| formula | space group | case | theory | lowest optical phonon at the zone centre (negative if imaginary) [cm⁻¹] | mean lattice thermal conductivity at 300 K [W/(m K)] | mean lattice thermal conductivity at 300 K with a single isotope of each element [W/(m K)] | measured |
|---|---|---|---|---|---|---|---|
| half-Heusler titanium cobalt antimonide | F-43m | under uniaxial strain of -3% in the [110] direction | r²SCAN | 233.0 | 26.28 | 27.01 | unstrained TiCoSb (F-43m): thermal conductivity 19 W/(m K) (polycrystal, 295 K) |